Relaxed structures from a DFT study of Si on O's site in LaAlO3 (R-3c)

They can include metastable forms and reference structures, such as a clean host or a free molecule. Learned potentials proposed many of the starting structures, and made any amorphous part.

A periodic cell (Al16La16O47Si, charge +5, net moment 1 μB), relaxed in DD-RSH-CAM with forces of up to 0.11 eV/Å left:
80
Lattice="-5.3688 3.0997 8.7405 -5.3688 -3.0997 -8.7405 0 -6.1993 8.7405" pbc="T T T"
La -5.496 -3.1 -5.457
O -5.221 -4.594 -3.358
O -6.705 -2.337 -3.271
O -4.087 -2.097 -3.123
Al -5.375 -3.065 -2.159
O -6.679 -4.003 -1.188
La -5.414 -6.201 -1.089
La -8.046 -1.564 -1.148
O -4.018 -3.786 -1.035
La -2.68 -1.537 -1.029
O -5.603 -1.534 -0.903
Al -8.002 -4.65 0.002
O -9.459 -1.012 0.938
O -6.665 -5.555 0.997
La -5.269 -3.161 1.055
O -7.703 -3.13 1.076
O -2.553 -3.131 1.077
O -4.022 -0.837 1.081
O -1.336 -0.765 1.094
O -5.222 -7.81 1.178
O -4.005 -5.349 1.176
O -7.036 -0.37 1.639
Al -8.272 -1.805 2.011
Al -2.602 -1.618 2.142
Al -5.374 -6.166 2.214
O -9.474 -2.557 3.097
O -5.609 -4.466 3.232
O -4.036 -2.356 3.219
O -6.721 -6.969 3.254
La -8.046 -4.712 3.291
La -2.682 -4.588 3.275
O -1.352 -2.331 3.306
Si -7.356 -0.009 3.28
La -4.791 0.002 3.282
O -2.571 0 3.281
O -4.102 -6.755 3.458
O -7.053 -1.679 3.488
Al -7.97 -7.683 4.42
Al -2.899 -7.503 4.547
Al -5.253 -3.112 4.473
O -7.034 0.356 4.92
O -9.377 -3.957 5.385
O -3.966 -4.022 5.377
O -7.923 -6.172 5.485
O -2.34 -6.174 5.485
La -5.444 -6.138 5.514
O -6.679 -3.759 5.529
O -5.101 -1.574 5.496
La -2.563 -1.599 5.529
O -4.022 0.836 5.48
O -1.299 -3.748 5.562
La -8.167 -1.694 5.667
Al -8.043 -4.654 6.555
Al -2.634 -4.652 6.558
Al -5.256 -0.093 6.599
O -3.977 -5.552 7.537
O -5.61 1.529 7.459
O -9.39 -5.52 7.593
O -8.211 -3.104 7.649
O -6.689 -0.874 7.556
O -6.688 -5.334 7.746
O -1.313 -5.303 7.749
La -5.318 -3.101 7.651
O -2.837 -3.101 7.651
O -3.975 -0.648 7.765
Al -5.255 -6.109 8.702
Al -8.042 -1.552 8.746
Al -5.376 3.06 8.719
La -8.166 -4.514 9.632
O -5.102 -4.628 9.809
La -2.562 -4.603 9.771
O -6.68 -2.447 9.77
La -5.447 -0.067 9.784
O -3.963 -2.178 9.927
Al -5.251 -3.087 10.828
O -7.058 -4.538 11.812
O -4.035 -3.845 12.084
O -5.616 -1.742 12.07
Al -5.376 -0.039 13.086
La -5.268 -3.043 14.245

A periodic cell (Al16La16O47Si, charge +4), relaxed in DD-RSH-CAM with forces of up to 0.12 eV/Å left:
80
Lattice="-5.3688 3.0997 8.7405 -5.3688 -3.0997 -8.7405 0 -6.1993 8.7405" pbc="T T T"
La -5.437 -3.098 -5.456
O -5.213 -4.599 -3.351
O -6.703 -2.347 -3.272
O -4.085 -2.083 -3.104
Al -5.38 -3.066 -2.154
O -6.692 -4.012 -1.189
La -5.413 -6.201 -1.088
La -8.062 -1.566 -1.146
O -4.03 -3.777 -1.031
La -2.697 -1.535 -1.028
O -5.62 -1.539 -0.902
Al -8.022 -4.65 0.003
Al -2.689 -4.654 0.004
O -9.457 -1.028 0.92
O -6.688 -5.565 1
O -7.718 -3.128 1.077
La -5.285 -3.138 1.07
O -2.552 -3.126 1.079
O -4.018 -0.839 1.079
O -1.334 -0.753 1.095
O -5.214 -7.804 1.17
O -4.026 -5.337 1.172
O -6.943 -0.395 1.597
Al -8.26 -1.783 2.028
Al -5.379 -6.162 2.212
Al -2.6 -1.601 2.153
O -9.453 -2.59 3.103
O -5.624 -4.466 3.227
O -4.022 -2.362 3.225
O -6.704 -6.981 3.258
La -8.061 -4.715 3.288
La -2.698 -4.583 3.278
O -1.336 -2.322 3.303
Si -7.447 -0.01 3.281
La -4.843 0.002 3.282
O -2.588 -0.001 3.282
O -4.081 -6.729 3.451
O -6.938 -1.717 3.477
Al -7.969 -7.699 4.41
Al -2.885 -7.526 4.532
Al -5.293 -3.087 4.454
O -6.944 0.378 4.963
O -9.398 -3.968 5.39
O -3.997 -4.027 5.374
O -7.92 -6.175 5.483
O -2.355 -6.175 5.484
La -5.443 -6.135 5.515
O -6.703 -3.751 5.528
O -5.088 -1.584 5.514
La -2.578 -1.586 5.516
O -4.019 0.84 5.483
O -1.322 -3.737 5.561
La -8.163 -1.671 5.63
Al -8.059 -4.652 6.559
Al -2.654 -4.651 6.559
Al -5.295 -0.082 6.572
O -3.997 -5.563 7.541
O -5.629 1.535 7.459
O -9.401 -5.53 7.59
O -6.705 -0.883 7.555
O -6.704 -5.326 7.748
O -8.237 -3.105 7.65
La -5.333 -3.101 7.651
O -2.864 -3.101 7.652
O -1.326 -5.293 7.751
O -3.996 -0.637 7.762
Al -5.295 -6.119 8.731
Al -5.382 3.06 8.715
La -8.16 -4.537 9.672
O -5.09 -4.616 9.792
La -2.577 -4.616 9.786
O -6.703 -2.455 9.774
La -5.448 -0.067 9.783
O -3.994 -2.17 9.931
Al -5.288 -3.109 10.846
O -6.946 -4.507 11.827
O -4.022 -3.838 12.077
O -5.634 -1.744 12.08
Al -5.381 -0.044 13.088
La -5.284 -3.065 14.231

A periodic cell (Al16La16O47Si, charge +3, net moment 1 μB), relaxed in DD-RSH-CAM:
80
Lattice="-5.3688 3.0997 8.7405 -5.3688 -3.0997 -8.7405 0 -6.1993 8.7405" pbc="T T T"
La -5.452 -3.081 -5.478
O -5.152 -4.538 -3.437
O -6.722 -2.309 -3.235
O -4.078 -2.061 -3.078
Al -5.368 -3.077 -2.171
O -6.673 -4.08 -1.248
La -5.411 -6.177 -1.124
O -4.016 -3.796 -1.073
La -8.087 -1.564 -1.146
La -2.658 -1.539 -1.011
O -5.617 -1.581 -0.844
Al -2.693 -4.601 -0.018
Al -10.73 -0.022 0.022
O -7.813 -3.077 0.845
O -2.588 -3.049 1.029
O -5.215 -7.744 1.094
O -6.698 -5.484 1.067
La -5.324 -3.156 1.09
O -9.463 -0.978 1.105
O -4.083 -0.77 1.142
O -1.388 -0.655 1.141
O -4.017 -5.328 1.151
O -6.991 -0.445 1.623
Al -8.165 -1.929 2.075
Al -5.358 -6.205 2.215
Al -2.646 -1.572 2.182
Si -7.728 0.209 2.969
O -9.405 -2.653 3.122
O -6.729 -7.073 3.213
O -6.786 -2.448 3.227
O -4.016 -2.413 3.215
O -1.308 -2.351 3.242
La -8.017 -4.734 3.3
O -5.473 -4.695 3.338
La -2.718 -4.585 3.281
O -4.054 -6.875 3.44
La -5.029 -0.06 3.352
O -2.666 -0.073 3.379
Al -8.021 -7.738 4.392
Al -5.399 -3.106 4.356
Al -2.801 -7.513 4.675
O -7.96 -6.153 5.398
O -2.444 -5.98 5.372
O -9.424 -3.938 5.434
O -5.338 -1.474 5.358
La -5.432 -6.138 5.476
O -4.046 -3.852 5.47
O -6.715 -3.785 5.541
La -8.028 -1.589 5.526
La -2.652 -1.569 5.501
O -4.051 0.888 5.506
O -1.338 -3.639 5.576
O -6.83 0.833 5.581
Al -8.064 -4.644 6.51
Al -2.667 -4.604 6.566
Al -5.399 0.016 6.557
O -3.984 -5.587 7.525
O -9.364 -5.532 7.603
O -8.195 -3.073 7.613
La -5.328 -3.059 7.597
O -6.684 -0.896 7.614
O -4.011 -0.774 7.597
O -6.716 -5.382 7.697
O -1.298 -5.356 7.675
O -2.83 -3.166 7.745
O -5.471 1.507 7.715
Al -5.28 -6.115 8.691
Al -2.665 -1.571 8.703
La -8.146 -4.427 9.542
O -5.206 -4.561 9.715
La -2.623 -4.624 9.799
O -6.738 -2.392 9.834
La -5.434 -0.028 9.787
O -4.01 -2.129 9.928
Al -5.277 -3.074 10.831
O -6.972 -4.521 11.9
O -4.054 -3.913 12.007
O -5.626 -1.79 12.146
Al -5.367 -0.023 13.095
La -5.324 -3.076 14.261

A periodic cell (Al16La16O47Si, charge +2), relaxed in DD-RSH-CAM with forces of up to 0.10 eV/Å left:
80
Lattice="-5.3688 3.0997 8.7405 -5.3688 -3.0997 -8.7405 0 -6.1993 8.7405" pbc="T T T"
La -5.419 -3.06 -5.505
Al -8.031 -1.553 -4.357
O -5.14 -4.533 -3.443
O -6.731 -2.317 -3.231
O -4.084 -2.051 -3.094
Al -5.367 -3.084 -2.18
O -6.662 -4.098 -1.252
La -5.386 -6.18 -1.123
O -4.001 -3.786 -1.087
La -8.091 -1.56 -1.139
La -2.654 -1.545 -1.014
O -5.615 -1.581 -0.853
Al -2.691 -4.614 -0.022
Al -10.725 -0.027 0.021
O -7.815 -3.083 0.83
O -2.588 -3.047 1.028
O -5.211 -7.747 1.106
O -6.704 -5.495 1.069
O -4.025 -5.318 1.145
La -5.326 -3.151 1.094
O -9.485 -1.027 1.084
O -4.093 -0.778 1.141
O -1.402 -0.642 1.131
O -7.009 -0.458 1.601
Al -8.138 -1.932 2.075
Al -5.353 -6.197 2.22
Al -2.651 -1.56 2.191
Si -7.788 0.188 3.001
O -9.38 -2.66 3.132
O -6.726 -7.078 3.215
O -6.747 -2.519 3.174
O -4.001 -2.428 3.221
O -1.285 -2.338 3.229
La -8.006 -4.737 3.304
O -5.477 -4.701 3.339
La -2.714 -4.591 3.281
La -5.112 -0.057 3.331
O -2.686 -0.076 3.382
O -4.051 -6.786 3.468
Al -5.396 -3.116 4.346
Al -2.793 -7.498 4.663
O -7.963 -6.154 5.4
O -2.431 -5.97 5.383
O -9.435 -3.943 5.445
O -5.356 -1.474 5.35
La -5.439 -6.137 5.467
O -4.056 -3.856 5.48
O -6.724 -3.78 5.534
La -7.999 -1.564 5.492
La -2.661 -1.55 5.481
O -4.062 0.896 5.505
O -1.348 -3.617 5.578
O -6.834 0.866 5.633
Al -8.065 -4.635 6.523
Al -2.663 -4.598 6.57
Al -5.399 0.023 6.558
O -3.976 -5.592 7.535
O -9.358 -5.542 7.609
O -8.2 -3.076 7.619
La -5.343 -3.063 7.597
O -6.671 -0.904 7.621
O -4.004 -0.777 7.582
O -6.702 -5.376 7.686
O -1.284 -5.338 7.677
O -5.473 1.507 7.718
O -2.841 -3.173 7.753
Al -5.283 -6.12 8.691
Al -2.663 -1.576 8.696
La -8.119 -4.468 9.599
O -5.211 -4.562 9.718
La -2.63 -4.635 9.815
O -6.74 -2.392 9.846
La -5.434 -0.024 9.791
O -4.016 -2.128 9.922
Al -5.279 -3.072 10.837
O -6.964 -4.511 11.927
O -4.051 -3.904 12.001
O -5.621 -1.782 12.148
Al -5.363 -0.014 13.101
La -5.324 -3.085 14.257

A periodic cell (Al16La16O47Si, charge +1, net moment 1 μB), relaxed in DD-RSH-CAM with forces of up to 0.10 eV/Å left:
80
Lattice="-5.3688 3.0997 8.7405 -5.3688 -3.0997 -8.7405 0 -6.1993 8.7405" pbc="T T T"
La -5.515 -3.133 -5.491
Al -8.017 -1.56 -4.337
O -5.128 -4.59 -3.455
O -6.708 -2.382 -3.276
O -4.033 -2.089 -3.187
Al -5.354 -3.109 -2.215
O -6.668 -4.112 -1.265
La -5.37 -6.207 -1.104
O -4.007 -3.796 -1.122
La -8.089 -1.548 -1.113
La -2.649 -1.548 -1.128
O -5.606 -1.586 -0.904
Al -2.704 -4.602 -0.04
Al -10.723 -0.02 0.026
O -7.778 -3.099 0.844
O -2.599 -3.023 0.993
O -5.159 -7.754 1.124
O -6.712 -5.538 1.052
O -4.04 -5.279 1.124
La -5.319 -3.139 1.101
O -9.517 -1.057 1.065
O -4.161 -0.794 1.143
O -1.444 -0.612 1.127
O -7.076 -0.439 1.676
Al -8.188 -2.011 2.133
Al -5.338 -6.197 2.205
Al -2.716 -1.548 2.166
O -9.432 -2.846 3.064
Si -8.071 -0.046 3.07
O -6.679 -7.108 3.231
O -6.758 -2.508 3.24
O -4.025 -2.446 3.194
O -1.326 -2.288 3.243
La -8.016 -4.782 3.322
O -5.524 -4.703 3.326
La -2.678 -4.595 3.291
La -5.22 0.078 3.337
O -3.976 -6.679 3.4
O -2.774 -0.059 3.361
Al -5.388 -3.12 4.344
Al -2.643 -7.5 4.441
O -7.893 -6.183 5.442
La -5.352 -6.177 5.435
O -4.035 -3.892 5.446
O -5.298 -1.483 5.35
O -2.455 -6.044 5.455
O -9.4 -3.958 5.471
La -8.031 -1.655 5.497
La -2.693 -1.567 5.471
O -6.716 0.84 5.495
O -4.021 0.897 5.538
O -6.687 -3.794 5.591
O -1.35 -3.648 5.574
Al -5.386 0.018 6.541
Al -8.043 -4.674 6.576
Al -2.659 -4.606 6.571
O -3.975 -5.582 7.546
O -9.345 -5.571 7.626
La -5.35 -3.066 7.631
O -6.708 -0.89 7.557
O -4.027 -0.759 7.626
O -1.278 -5.303 7.697
O -2.873 -3.16 7.73
O -8.196 -3.105 7.664
O -5.527 1.519 7.69
O -6.704 -5.389 7.751
Al -5.275 -6.125 8.682
Al -2.67 -1.586 8.706
O -5.208 -4.576 9.746
La -8.033 -4.428 9.739
La -2.66 -4.622 9.815
O -6.724 -2.324 9.787
La -5.455 -0.057 9.788
O -4.028 -2.166 9.939
Al -5.356 -3.074 10.943
O -6.633 -3.927 11.961
O -3.975 -3.862 12.04
O -5.597 -1.66 12.158
Al -5.362 -0.05 13.086
La -5.345 -3.083 14.226

A periodic cell (Al16La16O47Si), relaxed in DD-RSH-CAM:
80
Lattice="-5.3688 3.0997 8.7405 -5.3688 -3.0997 -8.7405 0 -6.1993 8.7405" pbc="T T T"
La -5.474 -3.133 -5.515
Al -8.014 -1.564 -4.346
O -5.132 -4.588 -3.459
O -6.679 -2.359 -3.286
O -4.004 -2.101 -3.162
Al -5.348 -3.115 -2.219
O -6.684 -4.114 -1.286
La -5.361 -6.206 -1.107
O -4.027 -3.817 -1.104
La -2.645 -1.551 -1.119
La -8.088 -1.548 -1.107
O -5.6 -1.593 -0.895
Al -2.709 -4.619 -0.037
O -7.782 -3.107 0.845
O -6.701 -5.532 1.043
O -2.604 -3.025 0.995
O -9.502 -1.096 0.969
O -5.166 -7.758 1.105
O -4.037 -5.284 1.143
La -5.331 -3.128 1.112
O -4.132 -0.78 1.131
O -1.429 -0.618 1.142
O -7.032 -0.467 1.663
Al -8.214 -1.97 2.102
Al -5.34 -6.2 2.207
Al -2.719 -1.543 2.177
O -9.458 -2.835 3.027
Si -8.048 -0.063 3.136
O -6.692 -7.109 3.206
O -6.777 -2.573 3.227
O -4.042 -2.448 3.188
La -8.021 -4.767 3.314
O -5.513 -4.721 3.349
La -2.679 -4.611 3.288
O -1.348 -2.304 3.255
La -5.269 0.082 3.334
O -3.992 -6.692 3.41
O -2.776 -0.064 3.371
Al -5.393 -3.122 4.345
Al -2.608 -7.513 4.452
O -5.316 -1.464 5.342
O -7.886 -6.173 5.43
La -5.346 -6.188 5.431
O -2.481 -6.02 5.436
O -9.378 -3.941 5.447
O -4.025 -3.857 5.449
La -2.69 -1.554 5.45
La -8.012 -1.637 5.482
O -6.672 -3.793 5.608
O -1.335 -3.647 5.588
O -3.992 0.897 5.561
O -6.66 0.957 5.57
Al -8.041 -4.667 6.576
Al -2.664 -4.6 6.571
Al -5.382 0.035 6.55
O -3.996 -5.576 7.539
O -9.367 -5.565 7.595
La -5.364 -3.073 7.636
O -6.716 -0.89 7.554
O -4.04 -0.778 7.627
O -1.298 -5.321 7.699
O -2.878 -3.171 7.743
O -8.203 -3.123 7.684
O -5.532 1.509 7.713
O -6.716 -5.403 7.755
Al -5.289 -6.131 8.694
Al -2.671 -1.589 8.701
Al -5.356 3.065 8.752
O -5.208 -4.569 9.742
La -2.663 -4.628 9.828
La -8.046 -4.482 9.777
O -6.72 -2.322 9.785
La -5.463 -0.05 9.777
O -4.025 -2.169 9.942
Al -5.356 -3.066 10.944
O -6.645 -3.878 11.959
O -3.987 -3.86 12.047
O -5.589 -1.65 12.158
Al -5.359 -0.04 13.079
La -5.344 -3.082 14.22

A periodic cell (Al16La16O47Si, charge -1, net moment 1 μB), relaxed in DD-RSH-CAM:
80
Lattice="-5.3688 3.0997 8.7405 -5.3688 -3.0997 -8.7405 0 -6.1993 8.7405" pbc="T T T"
La -5.573 -3.1 -5.481
O -5.112 -4.584 -3.393
O -6.76 -2.434 -3.303
O -4.068 -1.997 -3.087
Al -5.342 -3.087 -2.202
O -6.651 -4.101 -1.224
La -5.346 -6.2 -1.094
O -3.966 -3.782 -1.092
La -8.049 -1.553 -1.102
La -2.677 -1.54 -1.082
O -5.574 -1.612 -1.029
Al -2.692 -4.646 -0.001
Al -10.715 -0.03 0.01
Al -5.387 -0.027 0.009
O -9.46 -1.155 0.864
O -6.742 -5.637 1.018
O -7.786 -3.209 0.968
O -4.066 -5.313 1.109
La -5.338 -3.109 1.099
O -2.557 -3.085 1.068
O -4.089 -0.882 1.099
O -6.764 -0.706 1.067
O -1.41 -0.642 1.129
O -5.126 -7.802 1.166
Al -8.08 -1.819 2.034
Al -5.339 -6.203 2.21
Al -2.708 -1.557 2.183
O -9.362 -2.735 3.077
O -6.681 -7.093 3.249
O -6.616 -2.38 3.188
La -8.027 -4.698 3.272
O -5.572 -4.663 3.255
La -2.661 -4.611 3.289
O -3.967 -2.458 3.252
O -1.306 -2.231 3.281
Si -8.264 -0.001 3.264
La -5.401 0.001 3.296
O -2.846 -0.018 3.299
O -3.978 -6.592 3.462
Al -10.706 -3.104 4.343
Al -5.38 -3.121 4.335
Al -2.699 1.552 4.376
Al -2.648 -7.505 4.523
O -4.083 -3.966 5.443
O -5.267 -1.511 5.407
O -7.912 -6.19 5.452
La -5.38 -6.169 5.47
O -2.435 -6.061 5.542
O -9.431 -3.973 5.454
O -6.745 -3.762 5.504
O -1.372 -3.641 5.549
La -8.001 -1.593 5.53
La -2.709 -1.549 5.46
O -4.065 0.902 5.492
O -6.728 0.802 5.578
Al -8.054 -4.653 6.55
Al -2.673 -4.602 6.59
Al -5.381 0.039 6.565
O -3.986 -5.562 7.639
O -9.338 -5.539 7.627
O -6.654 -0.917 7.632
O -3.985 -0.668 7.64
O -5.577 1.584 7.636
O -6.655 -5.311 7.654
O -1.278 -5.227 7.746
O -8.196 -3.113 7.662
La -5.382 -3.106 7.652
O -2.917 -3.115 7.666
Al -2.672 -1.599 8.703
La -2.713 -4.655 9.826
La -8.033 -4.594 9.754
O -5.251 -4.646 9.844
O -6.757 -2.416 9.817
La -5.401 -0.05 9.815
O -4.075 -2.209 9.876
Al -5.375 -3.086 10.961
O -3.964 -3.775 12.034
O -6.605 -3.868 12.087
O -5.573 -1.578 12.082
La -5.338 -3.103 14.212

A periodic cell (Al16La16O47Si, charge -2), relaxed in DD-RSH-CAM:
80
Lattice="-5.3688 3.0997 8.7405 -5.3688 -3.0997 -8.7405 0 -6.1993 8.7405" pbc="T T T"
La -5.53 -3.098 -5.461
O -5.145 -4.586 -3.366
O -6.779 -2.434 -3.285
O -4.095 -1.937 -3.033
Al -5.344 -3.079 -2.193
O -6.643 -4.101 -1.199
La -5.337 -6.203 -1.092
O -3.952 -3.783 -1.096
La -8.04 -1.557 -1.11
La -2.669 -1.545 -1.074
O -5.561 -1.628 -1.04
Al -10.71 -0.027 0.009
Al -5.379 -0.044 -0.011
O -9.457 -1.138 0.865
O -6.757 -5.64 1.03
O -7.818 -3.219 0.973
O -6.751 -0.77 0.956
O -4.079 -5.308 1.102
La -5.343 -3.104 1.087
O -2.552 -3.092 1.076
O -4.082 -0.89 1.099
O -1.409 -0.646 1.115
O -5.137 -7.798 1.163
Al -8.045 -1.782 2.018
Al -5.339 -6.203 2.21
Al -2.698 -1.554 2.19
O -9.351 -2.729 3.091
O -6.58 -2.4 3.136
O -6.675 -7.087 3.261
La -8.023 -4.686 3.267
O -5.559 -4.668 3.258
La -2.651 -4.624 3.287
O -3.941 -2.466 3.271
O -1.292 -2.23 3.275
Si -8.246 -0.014 3.295
La -5.436 0 3.268
O -2.832 -0.017 3.296
O -3.983 -6.592 3.455
Al -10.708 -3.099 4.345
Al -5.378 -3.118 4.329
Al -2.703 1.547 4.367
Al -2.685 -7.52 4.539
O -5.282 -1.514 5.407
O -7.93 -6.19 5.451
La -5.395 -6.159 5.465
O -2.451 -6.054 5.544
O -9.452 -3.974 5.468
O -4.104 -3.963 5.464
O -6.766 -3.762 5.472
O -1.392 -3.643 5.534
La -8.024 -1.565 5.515
La -2.709 -1.539 5.451
O -4.085 0.906 5.472
O -6.751 0.814 5.618
Al -8.059 -4.646 6.551
Al -2.677 -4.599 6.593
Al -5.382 0.038 6.562
O -9.326 -5.541 7.635
O -6.633 -5.307 7.624
La -5.398 -3.103 7.648
O -3.973 -0.671 7.618
O -5.554 1.584 7.638
O -3.975 -5.56 7.659
O -1.271 -5.227 7.739
O -8.191 -3.114 7.662
O -2.922 -3.118 7.665
O -6.632 -0.918 7.655
Al -8.054 -1.56 8.745
Al -2.675 -1.604 8.699
La -8.017 -4.655 9.798
La -2.709 -4.666 9.842
O -6.763 -2.424 9.831
O -4.096 -2.216 9.848
La -5.387 -0.035 9.823
O -5.271 -4.661 9.85
Al -5.377 -3.082 10.963
O -3.951 -3.764 12.013
O -6.593 -3.822 12.127
O -5.552 -1.558 12.066
La -5.349 -3.109 14.206

A periodic cell (Al16La16O47Si, charge +6), relaxed in r2SCAN with forces of up to 0.15 eV/Å left:
80
Lattice="-5.3688 3.0997 8.7405 -5.3688 -3.0997 -8.7405 0 -6.1993 8.7405" pbc="T T T"
La -5.651 -3.215 -5.15
Al -8.043 -1.536 -4.305
O -4.08 -2.308 -3.405
O -5.418 -4.688 -3.204
O -6.806 -2.385 -3.15
Al -5.376 -3.118 -2.122
La -2.728 -1.63 -1.19
La -5.36 -6.179 -1.094
O -3.958 -3.858 -1.147
La -8.039 -1.616 -1.141
O -6.607 -3.901 -0.969
O -5.394 -1.537 -1.039
Al -0.298 -0.128 -0.095
Al -7.983 -4.649 0.02
Al -2.661 -4.558 -0.026
O -1.719 -0.747 0.818
O -3.975 -5.565 1.036
O -8.04 -3.043 1.049
La -5.275 -3.201 1.102
O -2.787 -3.108 1.091
O -5.478 -7.956 1.236
O -6.702 -5.483 1.19
O -4.346 -0.878 1.232
Si -9.295 0.466 1.431
O -9.966 -0.993 1.503
O -7.668 -0.229 1.71
Al -2.737 -1.558 2.144
Al -5.351 -6.24 2.162
Al -8.05 -1.849 2.313
O -3.715 -7.813 2.805
O -6.53 -2.278 3.158
O -1.225 -2.32 3.152
O -2.675 0.02 3.248
O -5.113 -4.776 3.302
La -7.954 -4.738 3.316
La -2.586 -4.504 3.291
La -5.245 -0.002 3.315
O -3.893 -2.351 3.394
O -6.527 -6.97 3.474
O -9.172 -2.322 3.584
Al -10.672 -3.122 4.434
Al -5.293 -3.113 4.365
O -2.783 -6.165 5.293
O -6.725 -3.909 5.312
O -1.401 -3.845 5.341
O -6.81 0.652 5.33
O -4.084 0.793 5.394
La -5.337 -6.164 5.507
O -5.384 -1.576 5.486
La -2.689 -1.595 5.505
O -8.103 -6.219 5.64
O -4.066 -3.872 5.584
La -7.989 -1.601 5.588
O -9.465 -3.986 5.744
Al -7.896 -4.602 6.524
Al -2.616 -4.645 6.512
Al -5.346 0.007 6.518
O -1.143 -5.351 7.432
O -6.542 -5.374 7.645
O -7.869 -3.035 7.591
La -5.148 -2.978 7.565
O -3.936 -0.759 7.583
O -5.314 1.573 7.576
O -3.79 -5.514 7.679
O -2.596 -3.104 7.659
O -6.651 -0.696 7.683
O -9.183 -5.588 8.464
Al -5.149 -6.142 8.634
La -7.398 -4.154 9.632
O -5.16 -4.618 9.821
O -3.971 -2.266 9.805
La -5.384 -0.078 9.793
La -2.668 -4.626 9.851
O -6.588 -2.118 9.918
Al -5.161 -3.004 11.005
O -6.58 -3.869 12.02
O -3.845 -3.8 12.011
O -5.162 -1.517 12.084
Al -7.998 -4.582 13.104
La -5.33 -3.087 14.143

A periodic cell (Al16La16O47Si, charge +5, atomic moments summing to 0.5 μB), relaxed in r2SCAN:
80
Lattice="-5.3688 3.0997 8.7405 -5.3688 -3.0997 -8.7405 0 -6.1993 8.7405" pbc="T T T"
La -5.544 -3.139 -5.263
O -4.088 -2.286 -3.365
O -6.779 -2.437 -3.275
O -5.311 -4.691 -3.221
Al -5.368 -3.093 -2.178
La -8.002 -1.717 -1.283
La -5.373 -6.086 -1.129
O -3.997 -3.758 -1.109
La -2.782 -1.58 -1.14
O -5.455 -1.479 -1.138
O -6.651 -3.896 -1.02
Al -8.032 -4.677 0.022
Al -2.703 -4.538 -0.045
O -7.401 -0.706 0.891
O -1.536 -0.74 0.943
O -6.674 -5.708 1.038
O -4.054 -5.412 1.036
La -5.32 -3.131 1.086
O -2.701 -3.098 1.118
O -4.295 -0.885 1.148
Si -9.028 -0.126 1.098
O -7.929 -3.249 1.248
O -4.974 -8.301 1.303
Al -2.723 -1.543 2.168
Al -5.323 -6.12 2.273
Al -7.951 -1.841 2.356
O -8.532 -0.018 2.761
O -5.467 -4.534 3.188
O -1.234 -2.235 3.208
O -2.738 0.045 3.208
O -6.613 -7.01 3.327
O -3.93 -6.746 3.318
La -8.033 -4.744 3.331
La -2.674 -4.53 3.339
O -6.525 -2.051 3.302
La -5.27 0.055 3.319
O -9.257 -2.45 3.419
O -3.909 -2.354 3.376
Al -8.053 -7.742 4.369
Al -2.716 -7.632 4.396
Al -10.72 -3.125 4.4
Al -5.351 -3.067 4.374
O -6.831 0.581 5.278
O -6.803 -3.786 5.353
O -1.438 -3.806 5.368
O -4.095 0.808 5.413
La -5.353 -6.169 5.464
O -4.11 -4.018 5.463
La -8.042 -1.559 5.53
La -2.712 -1.594 5.465
O -7.992 -6.231 5.558
O -2.564 -6.234 5.58
O -9.505 -4.072 5.649
O -5.262 -1.597 5.564
Al -7.939 -4.614 6.535
Al -5.404 0.006 6.532
Al -2.668 -4.616 6.555
O -5.554 1.612 7.509
O -6.567 -5.223 7.618
O -1.205 -5.122 7.632
O -8.096 -3.059 7.635
La -5.274 -3.027 7.591
O -2.774 -3.008 7.552
O -6.707 -0.756 7.647
O -3.882 -5.449 7.74
O -4.009 -0.632 7.726
O -9.18 -5.845 8.174
Al -0.309 -6.253 8.574
Al -5.323 -6.117 8.655
La -2.738 -4.618 9.845
La -7.751 -4.125 9.833
O -4.018 -2.337 9.814
O -6.645 -2.21 9.833
La -5.423 -0.09 9.836
O -5.346 -4.668 9.897
Al -5.266 -3.057 10.975
O -6.66 -3.887 12.034
O -3.946 -3.785 12.043
O -5.361 -1.532 12.021
La -5.388 -3.091 14.14
